With DFT-HSE06, we obtain for Sc2AuGa3 (space group P3m1, trigonal) a volume of 18 Å³ per atom.
Calculations on Mg3V2O8 (space group Cmce, orthorhombic) (+0.5% equibiaxial strain in (001)) with GAM yield a volume of 12 Å³ per atom.
With DFT-r2SCAN, we obtain for Cd5HgO6 (space group C2/m, monoclinic) a volume of 13 Å³ per atom.
With DFT (LDA), we obtain for RuRh4Ti5 (space group P4/mmm, tetragonal) a volume of 14 Å³ per atom.
Calculations on Ti2ZnGa (space group P4/mmm, tetragonal) with r²SCAN+rVV10 yield a volume of 15 Å³ per atom.
As measured, BaSi2 (P6/mmm) has a volume of 26.87 Å³/atom (diffraction). With BEEF-vdW, we obtain for BaSi2 (space group P6/mmm, hexagonal) a volume of 25 Å³ per atom.
With r²SCAN+D3(BJ), we obtain for ZnAt2 (space group P-3m1, trigonal) a volume of 35 Å³ per atom.
With HSE06+D3(BJ), we obtain for Pt3SSe2Te3 (space group P3m1, trigonal) a volume of 21 Å³ per atom.
With DFT-r2SCAN, we obtain for MgCd2ZnTe4 (space group R3m) a volume of 33 Å³ per atom.
When CdHgO2 (C2/m) is measured, the volume is 15.04 Å³/atom (diffraction). With rVV10, we obtain for CdHgO2 (space group Pmmn) a volume of 14 Å³ per atom.
Calculations on Rb2PN5 (space group Fmmm, orthorhombic) with r²SCAN+D3(BJ) yield a volume of 19 Å³ per atom.
With PET-OMat-S+D3(BJ) (machine-learned potential), we obtain for InSbSe3 (space group Cmc2_1, orthorhombic) a volume of 26 Å³ per atom.
Calculations on CdCuTeF (space group P4/nmm, tetragonal) with PET-MAD-S 1.6 (machine-learned potential) yield a volume of 18 Å³ per atom.
Calculations on ZnAgRhH6 (space group F-43m, cubic) with optB88-vdW yield a volume of 9 Å³ per atom.
With DFT-PBEsol, we obtain for chalcopyrite CuBS2 (under uniaxial strain of +1.5% in the [001] direction) a volume of 14 Å³ per atom.
Calculations on ordered Mg0.4Cd0.2Hg0.2Zn0.2S (space group Cm, monoclinic) with DFT-HSE06 yield a volume of 23 Å³ per atom.
Calculations on ordered RbCd0.5Hg0.5Sb (space group P-6m2, hexagonal) with SCAN yield a volume of 37 Å³ per atom.
With DFT-r2SCAN, we obtain for SrZnC2N4 (space group Cmcm) a volume of 14 Å³ per atom.
With DFT-r2SCAN, we obtain for ordered Rb0.5Cs0.25K0.25AgTe (space group C2/m, monoclinic) a volume of 35 Å³ per atom.
Calculations on Sr2SnBi2 (space group Cmc21) with DFT-PBEsol yield a volume of 35 Å³ per atom.
Experiment gives LaNi2 (Fd-3m) a volume of 16.80 Å³/atom (diffraction). Calculations on C15 LaNi2 (space group Fd-3m) with MACE-MPA-0 (machine-learned potential) yield a volume of 17 Å³ per atom.
Calculations on ScPd2Au (space group P4/mmm, tetragonal) with DFT (LDA) yield a volume of 15 Å³ per atom.
Calculations on InGa3Al2Sb6 (space group Cm, monoclinic) with DFT-r2SCAN yield a volume of 30 Å³ per atom.
Calculations on BaGa6 (space group P4/mmm, tetragonal) with DFT-HSE06 yield a volume of 22 Å³ per atom.
Calculations on Sr2RuTlO6 (space group Fm-3m) with SevenNet-0 (machine-learned potential) (remark: not the ground state) yield a volume of 15 Å³ per atom.
Measurements on CdS (P63mc) find a volume of 25.12 Å³/atom (diffraction). With PET-MAD-S 1.6+D3(BJ) (machine-learned potential), we obtain for wurtzite CdS (space group P6_3mc, hexagonal) a volume of 25 Å³ per atom.
Calculations on Hg2ZnSeTe2 (space group Imm2) with PET-OMat-S (machine-learned potential) yield a volume of 32 Å³ per atom.
With DFT-r2SCAN, we obtain for Sr4Mn4Sn3Ge (space group I4mm) (remark: not the ground state; doubtful) a volume of 28 Å³ per atom.
With DFT-HSE06, we obtain for YLiSSe (space group Cmm2) a volume of 22 Å³ per atom.
Calculations on DyCu4In (space group F-43m, cubic) with DFT-r2SCAN yield a volume of 15 Å³ per atom.
Calculations on CSe (space group P2_13, cubic) with r²SCAN+rVV10 yield a volume of 29 Å³ per atom.
Calculations on Y2Sc2AlN5 (space group R3m) with DFT-r2SCAN yield a volume of 12 Å³ per atom.